Simulation summary

The (110) facet of alumotantite (AlTaO4) was studied in r2SCAN meta-GGA, where its γ_surf equals 1.41 J m-2.

K2PbCr2O8 (R-3m, No. 166) was studied in HSE06 hybrid DFT, where its calculated E_gap equals 3.63 eV.

In(OH)3 (R-3) was studied in r2SCAN meta-GGA, where its bulk modulus B equals 79 GPa. As measured, In(OH)3 (Im-3) has a bulk modulus of 99 GPa.

Within r2SCAN meta-GGA, monoclinic Tm2(CN2)3 is found to have a density ρ of 5.69 g cm⁻³ and an energy relative to competing phases of 6 meV atom⁻¹.

Within r2SCAN meta-GGA, Ba2Mg3Si4 (C2/m, No. 12) is found to have an atomic volume of 24.3 Å3/atom.

Within r2SCAN meta-GGA, Ca2Ga2GeO7(001) (P21, No. 4) is found to have a γ_surf of 1.20 J m-2.

Within r2SCAN meta-GGA, Hf2ZrC3(10-12) (P-3m1, No. 164) is found to have a F adsorption energy (r2SCAN) of -0.99 eV.

Rh16W7O44(ClO4) (Fmmm) was studied in r2SCAN meta-GGA, where its atomic volume equals 10.8 Å3/atom.

Within r2SCAN meta-GGA, K2TiSi3O9 (P63/m) is found to have a modulus of rigidity of 48 GPa and a tensile modulus of 120 GPa.

β-NaGaO2 was studied in r2SCAN meta-GGA, where its atomic volume equals 13.1 Å3/atom. Experimentally, it has a volume of 13.12 Å³/atom (diffraction).

The (001) surface of Pt2AgH2 (I4/mmm) was studied in RPBE (remark: on (001), nearest to Pt), where its Ea(H2(g) dissociative adsorption, RPBE) equals 0.47 eV, its H2 dissociation TS energy (RPBE) equals 0.47 eV and its RPBE dissociative adsorption energy of H2 (adjacent fragments) equals -0.66 eV.

Within r2SCAN meta-GGA, Rh2Sn (Pnma, No. 62) (remark: the magnetic order is undecided) is found to have a maximum local magnetic moment of 0.21 μB, a saturation magnetic polarisation Js of 0.08 T, an absolute DOS spin polarization at EF of 25 % and a lowest energy among non-FM spin configurations, referenced to FM of 4 meV per magnetic atom.

Rb2Te5 (C2/m) was studied in the study of doping limits (r²SCAN+rVV10, against HSE06's band edges), where its EC − EF at the n-type doping limit equals 0.10 eV.

LaNi2SbAs(101) (P4/nmm, No. 129) (no spin) was studied in r2SCAN meta-GGA, where its γ_surf equals 1.03 J m-2.

Dy5Se7 (C2/m, No. 12) was studied in r²SCAN+rVV10, where its density ρ equals 7.44 g cm⁻³, its energy relative to competing phases equals 6 meV atom⁻¹ and its electronic DOS g(EF) equals 0.13 per eV per atom.

Within G0W0@r²SCAN (with r²SCAN's spin-orbit coupling added), InSb3Se6 (P21/m, No. 11) is found to have a calculated direct bandgap Eg,dir (G0W0 with SOC) of 0.71 eV and a calculated difference between the direct and fundamental band gaps (G0W0+SOC) of 0.00 eV.

Within r2SCAN meta-GGA, CeCo2Ge2(103) (I4/mmm, No. 139) is found to have a γ_surf of 1.31 J m-2.

BaEu7Er8Te16 (R-3m, No. 166) was studied in r²SCAN+rVV10, where its atomic volume equals 31.0 Å3/atom.

Within r²SCANh, Ga3Nb12AsO36 (Cm, No. 8) is found to have an atomic volume of 12.3 Å3/atom.

Within r2SCAN meta-GGA, La27MgIr17 (P1, No. 1) (remark: the magnetic order is undecided) is found to have a maximum local magnetic moment of 0.03 μB, a saturation magnetic polarisation Js of 0.01 T and an absolute DOS spin polarization at EF of 5 %.

Within HSE06 hybrid DFT, CdAsP (I212121, No. 24) is found to have a calculated min. direct gap of 1.76 eV and a calculated energy gap including spin-orbit interaction of 1.15 eV.

Within r2SCAN meta-GGA, YNiB4(111) (I4/mmm, No. 139) (remark: on (111), nearest to Ni) is found to have a r2SCAN E_act for surface dissociation of H2 (gas-phase initial state) of 0.18 eV.

Li2Ag5Cd5 (P3m1, No. 156) was studied in r²SCAN+rVV10, where its weighted surface energy γ̄ (Wulff shape) equals 1.042 J m-2, its flatness of the equilibrium crystal habit equals 1, its elongation of the Wulff shape equals 1.02, its Wadell sphericity of the Wulff polyhedron equals 0.96 and its 5 nm particle formation energy equals 0.012 eV atom⁻¹.

K2CuCl5(102) (Pnma, No. 62) was studied in r²SCAN+rVV10, where its VBM depth below vacuum equals 6.31 eV.

Mn5Ga6 (C2/m) was studied in r2SCAN meta-GGA, where its formation energy equals -0.18 eV atom⁻¹.

Ni3V2O8 (Cmce, No. 64) was studied in HSE06 hybrid DFT, where its calculated min. direct gap equals 3.88 eV. Experiment gives it a band gap of 2.29 eV (Kagome staircase, single crystal, 300 K, optical absorption).

low-temperature monoclinic BaBiO3 (P21/c, No. 14) was studied in r2SCAN meta-GGA, where its density ρ equals 7.90 g cm⁻³, its energy relative to competing phases equals -21 meV atom⁻¹ and its atomization energy per atom equals 4.56 eV atom⁻¹. In the lab, BaBiO3 (orthorhombic) shows a density of 7.88 g/cm³.

B2 YPd(110) was studied in r2SCAN meta-GGA, where its E_vac − EF equals 3.21 eV.

The (011) surface of Sn15SiO32 (Fmmm) was studied in r2SCAN meta-GGA, where its γ_surf equals 1.40 J m-2.

ordered ZnSe0.8S0.2 (R3m, No. 160) was studied in r2SCAN meta-GGA, where its formation energy equals -0.87 eV atom⁻¹.

Within r2SCAN meta-GGA, Ca3Co2O6 (R-3c, No. 167) is found to have a modulus of rigidity of 66 GPa and a tensile modulus of 171 GPa.

H_{i} in Sn2O3 (R-3, No. 148) was studied in r²SCAN+rVV10, against HSE06's band edges (remark: relaxed again to a c axis 11% shorter than its try's), where its ionization energy of the deepest defect level, measured from the nearer band edge equals 1.33 eV, its donor ionization energy equals 1.33 eV, its acceptor level position above Ev equals 1.89 eV and its formation energy of H_i⁺ at the VBM equals -0.02 eV.